Computed values

Q: What does r2SCAN give for BiRuMg [I4/mmm]?
A: The modulus of rigidity is 41.8 GPa, the Young's modulus E is 106 GPa, the Poisson's ratio (μ) is 0.27, the density is 8.95 g/cm3, the hydrostatic bulk modulus is 76.9 GPa and the universal elastic anisotropy index is 0.88.

Q: What does r2SCAN+U give for RbVBP2O9H [P2_1/c]?
A: The modulus of rigidity is 30.5 GPa, the Young's modulus E is 74.8 GPa, the Poisson's ratio (μ) is 0.23, the density is 3.15 g/cm3, the hydrostatic bulk modulus is 37.8 GPa and the universal elastic anisotropy index is 2.4.

Q: What does r2SCAN give for Ir2LaB2 [Fddd]?
A: The modulus of rigidity is 59.8 GPa, the Young's modulus E is 163 GPa, the Poisson's ratio (μ) is 0.36, the density is 11.8 g/cm3, the hydrostatic bulk modulus is 197 GPa and the universal elastic anisotropy index is 1.2.

Task: estimate the r2SCAN+U+rVV10 result for MnCo5MgO12 [P1].
Answer: modulus of rigidity 56.6 GPa, Young's modulus E 142 GPa, Poisson's ratio (μ) 0.26, density 5.01 g/cm3, hydrostatic bulk modulus 71.7 GPa and universal elastic anisotropy index 5.9

Q: What does r2SCAN give for Cr3C2 [Cmcm]?
A: The modulus of rigidity is 150 GPa, the Young's modulus E is 371 GPa, the Poisson's ratio (μ) is 0.24, the density is 6.54 g/cm3, the hydrostatic bulk modulus is 236 GPa and the universal elastic anisotropy index is 0.18.
Measurements on Cr3C2 (D5_10 type, Pnma) find a density of 6.7 g/cm³ (X-ray). Measurements on Cr3C2 (Pnma) find a shear modulus of 182 GPa (polycrystal, ultrasonic interferometry), a Poisson's ratio of 0.28 and a bulk modulus of 319 GPa (polycrystal, ultrasonic interferometry). Measurements on Cr3C2 (orthorhombic, Pnma) find a Young's modulus of 373 GPa (ceramic).

Q: What does r2SCAN give for Hf10Si7 [P-31m]?
A: The modulus of rigidity is 90.3 GPa, the Young's modulus E is 225 GPa, the Poisson's ratio (μ) is 0.24, the density is 10.7 g/cm3, the hydrostatic bulk modulus is 147 GPa and the universal elastic anisotropy index is 0.22.

Q: What does r2SCAN+rVV10 give for ErNa3Cl6 [P2_1/c]?
A: The modulus of rigidity is 12.4 GPa, the Young's modulus E is 32.0 GPa, the Poisson's ratio (μ) is 0.29, the density is 3.11 g/cm3, the hydrostatic bulk modulus is 25.0 GPa and the universal elastic anisotropy index is 0.43.

Q: What does r2SCAN give for RhSr3N3 [P6_3/m]?
A: The modulus of rigidity is 38.3 GPa, the Young's modulus E is 97.4 GPa, the Poisson's ratio (μ) is 0.27, the density is 5.01 g/cm3, the hydrostatic bulk modulus is 70.7 GPa and the universal elastic anisotropy index is 0.09.